LAK run on Cd₅S₂SeTe₂ (space group #107) finished: mean atomic volume = 27.5 Å³ per atom
PBEsol run on Ag₂AlGaSe₄ (space group #82) finished: elastic tensor component C13 = 53.16 GPa, elastic tensor component C33 = 71.95 GPa, elastic tensor component C44 = 23.26 GPa, median optical transition energy E_med = 4.386 eV, ν_VRH = 0.363, polycrystalline longitudinal sound velocity = 3.992 km s⁻¹
rVV10 run on C24H20O4 (space group P21/c), at 2 GPa finished: calculated VBM–CBM gap = 0.29 eV
PBEsol run on PbHg₂SSe₂ (space group #36) finished: orientationally averaged effective hole mass (harmonic average) = 0.738 mₑ
PBEsol run on Sb₃Se₄ (space group #176) finished: formation energy from the elements = -0.09 eV/atom
r2SCAN run on Am2O2BrCl (space group P4mm), +3% biaxial strain in the (100) plane finished: highest spin magnetic moment among all atomic sites = 6.026 μ_B
r2SCAN run on ZrVW (space group #74), +2.4% uniaxial strain along [001] finished: DOS within ~0.2 eV of EF = 1.196 states/eV per atom, total energy per atom referenced to zero strain = 3.324 meV per atom, σ_uniaxial (tensile > 0) = 2.826 GPa
PBEsol+DMFT run on MgV₂O₅ (space group #63), at 6 GPa finished: largest local d moment surviving at long times in the paramagnet = 1.011 μ_B, largest instantaneous d-electron local moment = 1.592 μ_B
HSE06@PBE run on CsRbH₂ (space group #123), -2.4% biaxial strain in the (110) plane finished: calculated lowest direct bandgap = 3.735 eV
HSE12 run on Ca₂Pd₂Zn (space group #71) finished: DOS within ~0.2 eV of EF = 0.300 states/eV per atom
LDA run on AuIn₂BiSe₂ (space group #119) finished: DOS within ~0.2 eV of EF = 0.196 states/eV per atom
HSE06 run on HfVS₃Te (space group #156) finished: DOS within ~0.2 eV of EF = 0.138 states/eV per atom, spin polarisation near the Fermi level = 51.39 %, highest spin magnetic moment among all atomic sites = 1.736 μ_B
HSE12 run on LiAgC₂ (space group #187), -1.5% biaxial strain in the (0001) plane finished: calculated VBM–CBM gap = 2.63 eV
PBEsol run on GdAgOSe (space group #129) finished: magnetic moment = 1.75 μB/atom
OFR2 run on ZrRhGa (space group #194) finished: formation energy from the elements = -0.78 eV/atom
r2SCAN0 run on MgBeCd₂Te₄ (space group #156) finished: calculated lowest direct bandgap = 3.063 eV
LC-ωPBE run on Sc2O3 (space group P63/mmc) finished: bulk elastic modulus = 183 GPa; vs experiment: Sc2O3 (Ia-3): bulk modulus 189 GPa (powder, equation of state)
PBEsol run on TiFe₆Ge₆ (space group #71), on the lattice of MnFe6Ge6 finished: DOS within ~0.4 eV of EF = 1.002 states/eV per atom, spin polarisation near the Fermi level = -38.58 %, highest spin magnetic moment among all atomic sites = 1.378 μ_B; vs experiment: unstrained TiFe6Ge6 (P6/mmm): ordered moment 1.68 μB (for Fe, 2 K, powder neutron diffraction)
PBEsol run on VTaSiC₃ (space group #156), -0.5% uniaxial strain along [1-100] finished: mean atomic volume = 11.8 Å³ per atom
LDA run on VMoS₄ (space group #12) (remark: doubtful: it includes the strain energy of another functional's geometry) finished: formation energy from the elements = -1.22 eV/atom
PBEsol run on R-niobium pentoxide, +1.2% uniaxial strain along [001] finished: calculated lowest direct bandgap = 2.945 eV; vs experiment: unstrained Nb2O5 (orthorhombic, Pbam): band gap 3.5 eV
MACE-MPA-0 (machine-learned potential) run on orthorhombic Bi2Se3 (space group Pnma), -0.75% biaxial strain in the (001) plane finished: total energy per atom referenced to zero strain = 0.497 meV per atom, ⟨σ∥⟩ (tension positive) = -0.351 GPa
r2SCAN run on Pd₆SbTe₂ (space group #107), at 7.5 GPa finished: (V − V0)/V0 = -6.002 %
r2SCAN run on FeCoPd2 (space group P3m1) finished: magnetic moment = 1.35 μB/atom
LDA run on antiperovskite Ba₃SnO, +1.2% biaxial strain in the (110) plane finished: mean atomic volume = 30.8 Å³ per atom; vs experiment: unstrained Ba3SnO (Pm-3m): volume 32.34 Å³/atom (diffraction)
MN12-SX run on YPt7 (space group Fm-3m), on the lattice of ScPt7 finished: calculated VBM–CBM gap = 0.00 eV
PBEsol run on Fe₃Co₂Pt₆Ni (space group #38), at 4.5 GPa finished: DOS within ~0.4 eV of EF = 1.018 states/eV per atom, spin polarisation near the Fermi level = -38.31 %, highest spin magnetic moment among all atomic sites = 2.917 μ_B
r2SCAN run on MgV₂S₄ (space group #58), on the lattice of MgNb2S4 (remark: doubtful: the gap is so narrow that the bands may be inverted) finished: orientationally averaged effective hole mass (harmonic average) = 0.993 mₑ
HSE06 run on LaBiO₃ (space group #164) finished: calculated VBM–CBM gap = 3.50 eV
SCAN run on Fe2N (space group Pbcn) finished: magnetic moment = 1.27 μB/atom; vs experiment: saturation moment per atom 0.033 μB (ζ)
r2SCAN run on niobium diarsenide (space group #12) finished: mean atomic volume = 18.2 Å³ per atom; vs experiment: volume 18.01 Å³/atom (295 K, diffraction)
AM05 run on WPdTe₃Se (space group #156) finished: DOS within ~0.2 eV of EF = 0.431 states/eV per atom